C2 Cs1 K1 Pd1 [P3m1, trigonal] was studied in DFT (PBEsol), where its volume equals 26.3 A^3/atom.
Within DFT (PBEsol), As1 B1 In3 Sb3 [R3m, rhombohedral] is found to have a Debye temperature from elastic constants of 219.5 K.
ordered Mg0.5Zn0.5S0.25Se0.75 [R3m, rhombohedral] was studied in LDA+U, where its volume equals 22.4 A^3/atom.
Within r2SCAN meta-GGA, Ba1 N2 Zr1 [P4/nmm, tetragonal] (at 12 GPa) is found to have a lattice constant a of 4.071 Å, a c of 8.034 Å, a crystal density of 6.400 g/cm³, a nearest-neighbor distance averaged over all atoms of 2.164 Å, a smallest first-neighbour distance of nitrogen of 1.960 Å and a longest N–X distance (X = first-shell neighbor) of 2.160 Å. Experimentally, Ba1 N2 Zr1 (P4/nmm) at ambient pressure has a = 4.161, c = 8.392 Å (powder, diffraction).
Al1 Ni2 Sr1 [R-3m, rhombohedral] was studied in DFT-LDA (remark: without LO-TO splitting), where its maximum zone-center phonon frequency (no LO-TO splitting) equals 385 cm⁻¹.
Within HSE06 hybrid DFT, Ca2 O4 Ta1 [I4/mmm, tetragonal] (at 2 GPa) is found to have a volume of 13.3 A^3/atom.
Cu2Al2S3Te [C2] (+2.25% biaxial strain in the (100) plane) was studied in PET-MAD-S 1.6 (machine-learned potential), where its E_strain equals 4.941 meV per atom and its average in-plane stress (σxx + σyy)/2 (tensile > 0) equals 1.704 GPa.
Cu1 Ir1 Zn4 [I4/mmm, tetragonal] was studied in PET-OMat-S (machine-learned potential), where its B0 equals 99 GPa.
cesium tellurate [I-42m, tetragonal] was studied in r2SCAN meta-GGA, where its lowest ω_opt(Γ) (< 0 if imaginary) equals 23.07 cm⁻¹, its mean high-frequency relative permittivity equals 2.076, its polarization-averaged long-wavelength refractive index equals 1.441 and its birefringence n∥ − n⊥ relative to the optic axis equals -0.009.
mercurous nitrite [P21/c, monoclinic] (at 3 GPa) was studied in rVV10, where its computed lowest direct bandgap equals 1.634 eV.
RbKAuAs [Ama2] (at 6 GPa) was studied in DD-RSH-CAM, where its computed Eg equals 1.85 eV.
Within r2SCAN meta-GGA, B20 nickel monosilicide [P213, cubic] (remark: without LO-TO splitting) is found to have a maximum zone-center phonon frequency (no LO-TO splitting) of 391 cm⁻¹. As measured, NiSi (Pnma) has a highest zone-centre phonon of 398 cm⁻¹ (film, Raman scattering at room temperature).
Within r²SCAN+D3(BJ), Bi2 S2 Te1 [C2/m, monoclinic] is found to have a computed Eg of 1.41 eV.
Within rVV10, BiSbSSe2 [C2/m] is found to have a volume of 28.1 A^3/atom.
Within DFT (PBEsol), As1 Ba3 Be3 H3 P2 [R3, rhombohedral] is found to have a ΔHf of -0.73 eV/atom.
Li3AsO4 [I-42m] was studied in DFT (PBEsol), where its B0 equals 69 GPa.
Within r²SCAN+SOC, RuCu2Al3 [P-3m1] is found to have a volume of 13.0 A^3/atom.
Within PET-MAD-S 1.6 (machine-learned potential), Ag1 Ga1 S1 Te1 [Cc, monoclinic] is found to have a volume of 25.8 A^3/atom.
Within r2SCAN meta-GGA, RuCuTi2 [Fm-3m] (on the lattice of RuCuAl2) is found to have a nearest-neighbor distance averaged over all atoms of 2.570 Å and a mean distance d_avg of the 8 nearest atoms from the Ti site of 2.570 Å.
Within r2SCAN meta-GGA, Ba1 Pt1 Zn3 [I4mm, tetragonal] is found to have a volume of 21.3 A^3/atom.
Within r2SCAN meta-GGA, hollandite titanium dioxide is found to have a crystal density of 3.449 g/cm³, a nearest-neighbor distance averaged over all atoms of 1.881 Å, a lattice constant a of 10.20 Å, a c of 2.960 Å and a mean distance d_avg of the 6 nearest atoms from the Ti site of 1.968 Å. In experiments on it, the density is 3.46 g/cm³ (hollandite TiO2(H)) and a = 10.18, c = 2.97 Å (TiO2-H (hollandite)).
Ba1 Ge1 Sr1 Zn1 [R3m, rhombohedral] was studied in r2SCAN meta-GGA, where its volume equals 35.6 A^3/atom.
Within SevenNet-0 (machine-learned potential), Mo3 Ta5 [Cmmm, orthorhombic] is found to have a volume of 17.3 A^3/atom.
Within PET-OMat-S (machine-learned potential), Cu1 Na1 S1 [P63/mmc, hexagonal] is found to have a B0 of 47 GPa.